First-principles data

silver aluminum telluride (AgAlTe2) (space group R-3m) / DFT (PBEsol) / average volume per atom: 29.2 Å3/atom [experiment: AgAlTe2 (I-42d): volume = 29.31 Å³/atom (diffraction)]
Sc2InTe (space group R3m) / DFT (r2SCAN) / ρλ product along [001]: 30.88 10⁻¹⁶ Ω m²
Pb3MgSe2Te2 (space group R3m) / GFN1-xTB (tight binding) (remark: without LO-TO splitting) / highest optical phonon frequency at Γ: 222 cm-1
Sb6S3Se2Te4 (space group Cm) / optB88-vdW / average volume per atom: 30.6 Å3/atom